DFT results

hexagonal GeSi2 in P6_222, #180 by HSE06 -> volume per atom 16.2 A^3/atom
Ba2Pt2Pd2P3 in I-4m2 by PET-MAD-S 1.6 (machine-learned potential) -> volume per atom 20.3 A^3/atom
trigonal RuCoAg2Al6 in P3m1, #156, under biaxial strain of -1.2% in the (10-10) plane by HSE06 -> volume per atom 15.5 A^3/atom
monoclinic NaSbS2 (sodium metathioantimonite) in C2/m, #12 by PBEsol -> volume per atom 22.3 A^3/atom; vs measured: NaSbS2 (P-1): volume 23.95 Å³/atom (diffraction)
hexagonal LaIn2 in P6/mmm, #191 by PBEsol -> volume per atom 27.0 A^3/atom
tetragonal Zr2Co2Ag in P4/mbm, #127 by r2SCAN -> volume per atom 16.2 A^3/atom
monoclinic GeBiSbTe4 in Cm, #8, under biaxial strain of -1.2% in the (100) plane by r2SCAN+rVV10 -> volume per atom 32.0 A^3/atom
cubic Cd6HfO8 in Fm-3m, #225, under an applied pressure of 2 GPa by r2SCAN -> volume per atom 13.7 A^3/atom
Rb2TlAlCl6 in P4/mmm by rev-vdW-DF2 -> volume per atom 31.5 A^3/atom
tetragonal Ti5Mo3 in P4/mmm, #123, uniaxial strain ε = -2.25% along [001] by PBEsol -> volume per atom 15.7 A^3/atom
MgZn4S3Te2 in R3m by r2SCAN -> volume per atom 23.7 A^3/atom
trigonal WMo2S2Te4 in P3m1, #156, uniaxial strain ε = +2% along [11-20] by rev-vdW-DF2 -> volume per atom 23.6 A^3/atom